Within r2SCAN, Hf5Ti4N10 [P2/m] is found to have a computed band gap of 0.00 eV. Within r2SCAN, Ti6Mo9CuZnGe4C12 [P3] is found to have a computed band gap of 0.00 eV. MgGa2SnN4 [I-42m] was studied in HSE06, where its computed band gap equals 2.44 eV. Within HSEsol, SrSc2Se4 [P2/m] is found to have a computed band gap of 1.48 eV. Within HSE06, CdZn3O4 [P21] is found to have a computed band gap of 2.00 eV. Measurements on CdZn3O4 (alloy, P63mc) find a band gap of 2.46 eV (film, near-band-edge luminescence). LiZr2N3 [P-3m1] was studied in r2SCAN, where its computed band gap equals 2.16 eV. Cs2MgGeTe2Se2 [P-421m] was studied in HSEsol, where its computed band gap equals 2.15 eV. Hf12O23 [C2] was studied in r2SCAN, where its computed band gap equals 1.83 eV.